trigonal yttrium oxyselenide [P-3m1], under uniaxial strain of -1% in the [0001] direction by DFT (PBE) -> cell parameter a 3.855 Å, lattice parameter c 6.767 Å, D_calc 5.505 g/cm^3, mean nearest-neighbour distance 2.410 Å, minimum distance from O to its nearest neighbors 2.270 Å, distance from oxygen to the furthest atom in its first coordination sphere 2.295 Å
alpha-cesium lead bromide by DFT (PBEsol) -> average volume per atom 40.4 Å3/atom; vs experiment: volume 40.45 Å³/atom (diffraction)
tetragonal germanium disulfide [P4_2/nmc] by r²SCAN+D3(BJ) -> lowest Γ-point phonon frequency excluding acoustic modes (imaginary reported as negative) 45.83 cm-1
MgHg2ZnTe4 [Pm], at 3 GPa by PET-OMat-S (machine-learned potential) -> average volume per atom 32.0 Å3/atom